Calculated properties

With HSE, we obtain for lead(II) zirconate (PbZrO3) in No. 38 (+0.75% uniaxial strain along [001]) a computed Eg (direct) of 4.027 eV, a hole conductivity effective mass (directional harmonic mean) of 0.572 m_e, an elastic strain energy of 0.363 meV atom⁻¹ and a tension-positive uniaxial stress of 1.053 GPa. Calculations on SnGe3Se2Te2 in R3m (-0.75% uniaxial strain along [1-100]) with r2SCAN+rVV10 yield a computed Eg (direct) of 0.553 eV. Calculations on Pb3Cd2S3Se2 in No. 44 with HSE yield a computed Eg (direct) of 1.631 eV. With LDA, we obtain for PbBi2S4 in R-3m a computed Eg (direct) of 0.689 eV. Calculations on C5H3IN2O2 in No. 1 (at 4 GPa) with LDA yield a computed Eg (direct) of 0.795 eV. Calculations on ScCa3NSb2 in No. 71 (+1% uniaxial strain along [010], other dimensions held) with r²SCAN (remark: doubtful: the gap is so narrow that the bands may be crossed or inverted) yield a computed Eg (direct) of 0.392 eV. When unstrained InSe (P63/mmc) is measured, the band gap is 1.27 eV (300 K, optical absorption). Calculations on beta-indium(II) selenide in No. 194 (+2% uniaxial strain along [0001]) with HSE06+D3 yield a computed Eg (direct) of 1.410 eV. Calculations on ordered CaS0.5Se0.5 in No. 122 with HSE yield a computed Eg (direct) of 4.267 eV. Calculations on Cd5OTe4 in No. 119 (-2.4% uniaxial strain along [001]) with evGW0@PBEsol yield a computed Eg (direct) of 1.076 eV. Calculations on C4H5IN2O in No. 2 (-1.5% biaxial strain in the (010) plane) with HSE06+D3 yield a computed Eg (direct) of 4.979 eV, an elastic strain energy of 0.693 meV atom⁻¹ and an average of the two in-plane principal stresses (tension taken as positive) of -0.379 GPa. Calculations on Ga6As3P2Sb in Cm with LC-ωPBE yield a computed Eg (direct) of 5.343 eV and a median energy of optical transitions of 8.639 eV. With DD-r2SCANH, we obtain for vacancy-ordered double perovskite Rb2SeBr6 (+1.2% uniaxial strain along [111]) a computed Eg (direct) of 3.639 eV. With r²SCAN, we obtain for wurtzite Si0.5Ge0.5 a computed Eg (direct) of 0.780 eV. With r²SCAN, we obtain for a 2D form of Mo2S2SeTe (+2.4% biaxial strain in its plane) a computed Eg (direct) of 1.238 eV. Calculations on SnLi2MgS4 in No. 111 with r2SCANh yield a computed Eg (direct) of 2.952 eV. Calculations on Mg2Cd2ZnS5 in Imm2 with GGA-PBEsol yield a computed Eg (direct) of 1.923 eV. Calculations on CdSbO2F in P21/m (+2% uniaxial strain along [010], other dimensions held) with HSEsol yield a computed Eg (direct) of 3.060 eV. Calculations on ordered Zr0.5Ti0.5S2 in No. 10 with HSE06+D3 yield a computed Eg (direct) of 1.288 eV. As measured, unstrained CdSiP2 (chalcopyrite, I-42d) has a smallest direct gap of 2.75 eV (300 K, A, B, C transitions unresolved, electroreflectance) and a hole mass of 0.7 m_e. With HSE, we obtain for chalcopyrite cadmium silicon diphosphide (-0.8% uniaxial strain along [110]) a computed Eg (direct) of 2.051 eV, a hole conductivity effective mass (directional harmonic mean) of 0.304 m_e, an elastic strain energy of 0.471 meV atom⁻¹ and a tension-positive uniaxial stress of -0.891 GPa. With rVV10, we obtain for NbSeSH in No. 160 (-4.5% uniaxial strain along [11-20], other dimensions held) a computed Eg (direct) of 2.054 eV. In experiments on PbSe0.5Te0.5 (alloy, Fm-3m), the band gap is 0.3 eV (300 K, optical gap). With HSE, we obtain for ordered PbSe0.5Te0.5 in No. 31 a computed Eg (direct) of 0.905 eV. With GGA-PBEsol, we obtain for hexasodium disilicate (Na6Si2O7) in No. 13 (-1% biaxial strain in the (001) plane) a computed Eg (direct) of 3.345 eV. With LDA, we obtain for sinoite (disilicon dinitride oxide) a computed Eg (direct) of 5.172 eV. Calculations on C3Si in No. 51 with HSE yield a computed Eg (direct) of 1.720 eV. Calculations on SrZrSbAsO8 in Cm with MS2 yield a computed Eg (direct) of 3.410 eV. With rVV10, we obtain for C4H5BrN2O in P-1 a computed Eg (direct) of 3.643 eV. Experiment gives HfS3 (monoclinic ZrSe3-type, P21/m) a smallest direct gap of 2.3 eV (nanostructure, UV-vis-NIR absorption). Calculations on hafnium trisulphide (HfS3) in No. 11 (+0.5% uniaxial strain along [010]) with SCAN0 yield a computed Eg (direct) of 2.932 eV. With HSE, we obtain for ZnCdMg2O4 in No. 156 a computed Eg (direct) of 2.236 eV and a hole conductivity effective mass (directional harmonic mean) of 1.222 m_e. Calculations on W3MoO12 in I4mm (at 12 GPa) with GW (G0W0 from HSE06) yield a computed Eg (direct) of 1.493 eV. Calculations on CaSr2B2Se6 in No. 12 with LDA yield a computed Eg (direct) of 1.541 eV. Calculations on Ga2Sb2Te5Se in No. 1 (on the lattice of Ga2Al2Te5Se) with HSE yield a computed Eg (direct) of 1.144 eV. Calculations on Zn4CdMgSe6 in No. 156 (-2.25% uniaxial strain along [1-100]) with HSE yield a computed Eg (direct) of 1.911 eV, a hole conductivity effective mass (directional harmonic mean) of 0.462 m_e, an elastic strain energy of 2.718 meV atom⁻¹ and a tension-positive uniaxial stress of -1.465 GPa.